Computed values

* Zn3Zr2TiN6 (P31m): HSE06 theoretical band gap 2.93 eV
* dolomite-type MgSn(BO3)2: r2SCAN volume 9.6 Å³/atom; vs experimental value: volume = 9.55 Å³/atom (diffraction)
* cubic SrZrO3 (Pm-3m), (110)-oriented surface: r2SCAN (remark: may be polar) surface energy 3.62 J/m2
* Sc7Hf12ZrMo4N24 (C2): r2SCAN energy of formation -1.82 eV/atom
* NiFe2O4 (I-42d), (100) surface: r2SCAN ionization energy 4.97 eV
* MgAs2O4 (P42/mbc): r2SCAN volume 14.0 Å³/atom
* Pd2TaGa (Fm-3m), (211) surface: r2SCAN work function 4.36 eV
* MgAs2O6 (C2/c), (010)-oriented surface: r2SCAN surface energy 0.84 J/m2
* CdAl3SnAs5 (P1): r2SCAN energy of formation -0.44 eV/atom
* GaAl2Sb3 (Cc): r2SCAN+rVV10 theoretical band gap 1.27 eV
* NaBaB5O9 (P21/c): r2SCAN net moment 0.00 μB/atom
* ZrTa4S (P4/nmm): r2SCAN density 12.79 g/cm³, energy above competing phases 90 meV/atom, cohesive energy 7.28 eV/atom, states at Fermi level 0.81 per eV per atom
* CsOCN (Ima2): HSE06 theoretical band gap 5.99 eV
* NaScTi2Se2S4 (C2/m), silver at an interstitial site (Ag_i): r2SCAN+rVV10 (remark: may include the filling of a band) binding energy of one added Ag atom -0.35 eV
* Pd2GeIrTe2 (Pnma): r2SCAN volume 19.8 Å³/atom
* Ba4Hf2C2O7 (Pmma): r2SCAN density 6.49 g/cm³, cohesive energy 6.53 eV/atom
* Bi2CuO4 (P42/mbc): r2SCAN net moment 0.00 μB/atom
* Li3Ti3V5Co8Si8 (Pmm2), (001)-oriented surface, NSP calculation: r2SCAN (remark: may be polar) surface energy 2.54 J/m2
* RhPdAuIn2 (P2/m): r2SCAN+rVV10 energy of formation -0.44 eV/atom
* V2CSe2 (P-3m1): r2SCAN energy of formation -0.74 eV/atom
* TlSbO3 (Fd-3m), (331)-oriented surface: r2SCAN+rVV10 surface energy 1.04 J/m2
* Mg6BeB14O26F4 (F23): r2SCAN density 2.96 g/cm³, cohesive energy 6.30 eV/atom
* Sc3AlN4 (R-3m): HSE06 energy of formation -1.83 eV/atom
* Mo2FeB2 (P4/mbm): LDA largest atomic moment 1.41 μB, magnetisation 0.38 T, size of the spin polarisation at Fermi level 46 %, lead of parallel spins over the best other order 7 meV per magnetic atom